Calculated properties

| Crystal | Symmetry | Method | Result | measured |
|---|---|---|---|---|
| Cl6 Rb2 S1 | #225 | r2SCAN meta-GGA | density 2.802 g/cm³; mean distance to the nearest neighbour 2.598 Å; lattice constant a 9.952 Å; mean distance from the S site to its 6 nearest neighbours 2.334 Å | - |
| Au2 Ni1 Sc3 | #123 | r2SCAN meta-GGA | density 8.964 g/cm³; mean distance to the nearest neighbour 2.845 Å; lattice constant a 3.312 Å; lattice constant c 9.922 Å; mean distance from the Au site to its 14 nearest neighbours 3.089 Å | - |
| Hf1 S6 Te2 W3 | #156 | r2SCAN+D3(BJ) | density 7.933 g/cm³; mean distance to the nearest neighbour 2.497 Å; lattice constant a 3.341 Å; mean distance from the W site to its 6 nearest neighbours 2.526 Å | - |
| Hf1 Lu2 Mg1 O6 | #148 | r2SCAN meta-GGA | density 8.691 g/cm³; mean distance to the nearest neighbour 2.099 Å; lattice constant a 5.544 Å; lattice constant c 13.97 Å; mean distance from the Lu site to its 3 nearest neighbours 2.177 Å | - |
| O2 Sb1 Sm2 | #139 | GGA-PBEsol | density 7.481 g/cm³; mean distance to the nearest neighbour 2.505 Å; lattice constant a 3.874 Å; lattice constant c 13.44 Å; mean distance from the Sm site to its 4 nearest neighbours 2.250 Å | a = 3.922 Å (single crystal, 293 K, single-crystal X-ray diffraction) |
| Pt5 Zn3 | #166 | r2SCAN meta-GGA | density 16.64 g/cm³; mean distance to the nearest neighbour 2.727 Å; lattice constant a 5.523 Å; lattice constant c 13.28 Å; mean distance from the Zn site to its 12 nearest neighbours 2.744 Å | - |
| Rh3 Sn2 Sr1 | #183 | r2SCAN meta-GGA | density 8.589 g/cm³; mean distance to the nearest neighbour 2.746 Å; lattice constant a 5.931 Å; lattice constant c 4.022 Å; mean distance from the Sr site to its 6 nearest neighbours 3.311 Å | - |
| Ru3As2P10 | P1 | HSE06 hybrid DFT | density 5.302 g/cm³; mean distance to the nearest neighbour 2.225 Å; lattice constant a 4.742 Å; lattice constant b 7.239 Å; lattice constant c 7.602 Å; mean distance from P to its 4 nearest neighbours 2.289 Å | - |